{"compound": "Pb9Ti7O32", "space_group": "Fmm2, #42", "system": "spin-restricted", "method": "DFT-HSE06", "computed band gap [eV]": 2.41}
{"compound": "antifluorite potassium telluride", "method": "r²SCAN+rVV10", "E_f [eV per atom]": -1.21}
{"compound": "W2O3(PO4)2", "space_group": "Pnma, #62", "method": "DFT-r2SCAN", "E_f [eV per atom]": -2.31}
{"compound": "Ag5Se3", "space_group": "C2/m, #12", "method": "DFT-r2SCAN", "density [g cm⁻³]": 7.19, "energy above the convex hull of competing phases [meV/atom]": 43, "cohesive energy Ec [eV per atom]": 2.82, "DOS at EF [per eV per atom]": 0.02}
{"compound": "Ti2Ta2C3", "space_group": "C2/m, #12", "method": "DFT-r2SCAN", "shear modulus [GPa]": 142, "Young's modulus [GPa]": 355}
{"compound": "defect chalcopyrite zinc gallium selenide", "system": "neutral V(Ga), at the Ga-rich extreme", "method": "r²SCAN+rVV10", "formation enthalpy [eV]": 3.58}
{"compound": "SrMg2O3", "space_group": "Immm, #71", "system": "Co(i)", "method": "the study of a defect (r²SCAN, against HSE06's band edges)", "defect formation enthalpy at mid-gap EF under the growth conditions most favourable to the defect [eV]": 3.24, "mid-gap formation enthalpy ΔHf of the Co interstitial (Δμ_Co = 0 relative to the element) [eV]": 3.24}
{"compound": "Sr3Ga2O6", "space_group": "R-3c, #167", "method": "DFT-r2SCAN", "net magnetic moment μ [μB/atom]": 0.00}
{"compound": "CaCrTi(PO4)3", "space_group": "R3c", "method": "r²SCAN+U", "E_f [eV per atom]": -2.83}
{"compound": "DyAl", "space_group": "Pm-3m", "method": "DFT-r2SCAN", "average volume per atom [Å³ per atom]": 23.0}
{"compound": "ordered NbW0.5Mo0.5", "space_group": "Immm, #71", "method": "DFT-r2SCAN", "average volume per atom [Å³ per atom]": 16.7}
{"compound": "MgIn2GeN4", "space_group": "I-42m", "method": "r²SCAN+rVV10", "E_f [eV per atom]": -0.43}
{"compound": "Pd2Sn3", "space_group": "P63/mmc, #194", "method": "DFT-r2SCAN", "bulk modulus [GPa]": 100}
{"compound": "ThCr2Si2C", "space_group": "P4/mmm, #123", "method": "r²SCAN+rVV10", "remark": "the magnetic order is undecided", "maximum local moment m_max [Bohr magnetons]": 1.24, "magnetic polarization J [T]": 0.00, "Fermi-level spin polarization magnitude [%]": 0.00, "min(E_non-FM) − EFM [meV per magnetic atom]": -1}
{"compound": "RbEr2Cu3Se5", "space_group": "Cmcm", "system": "(130) surface", "method": "DFT-r2SCAN", "remark": "4f levels left out", "ionization potential [eV]": 4.30}
{"compound": "NbTe3", "space_group": "Cmcm, #63", "method": "r²SCAN+rVV10", "average volume per atom [Å³ per atom]": 26.9}
{"compound": "LaNiAs", "space_group": "P63/mmc", "system": "(11-20) surface, no spin", "method": "DFT-r2SCAN", "specific surface energy [J m-2]": 1.30}
{"compound": "YCr(BO3)2", "space_group": "R-3", "method": "r²SCAN+U+rVV10", "remark": "the magnetic order is undecided", "maximum local moment m_max [Bohr magnetons]": 2.47, "magnetic polarization J [T]": 0.35, "min(E_non-FM) − EFM [meV per magnetic atom]": 0.0}
{"compound": "BiGeTe3", "space_group": "R-3", "method": "DFT-HSE06", "computed band gap [eV]": 1.11}
{"compound": "costibite cobalt antimony sulfide", "space_group": "Pmn21, #31", "method": "r²SCAN+rVV10", "computed band gap [eV]": 0.00, "experimental value": "CoSbS (Pbca): band gap = 0.62 eV (single crystal, 10 K, absorption edge in optical conductivity)"}
{"compound": "Y3SiN2", "space_group": "P63/mmc, #194", "method": "r²SCAN+rVV10", "density [g cm⁻³]": 5.14, "energy above the convex hull of competing phases [meV/atom]": 159, "cohesive energy Ec [eV per atom]": 6.08, "DOS at EF [per eV per atom]": 0.17}
{"compound": "Y12Cu5In", "space_group": "Immm", "method": "DFT-r2SCAN", "net magnetic moment μ [μB/atom]": 0.00}
{"compound": "SrCu4Au8(112) surface", "space_group": "I4/mmm, #139", "method": "DFT-r2SCAN", "specific surface energy [J m-2]": 1.07}
{"compound": "LiHf2N3", "space_group": "Cmcm, #63", "method": "r²SCANh", "net magnetic moment μ [μB/atom]": 0.00}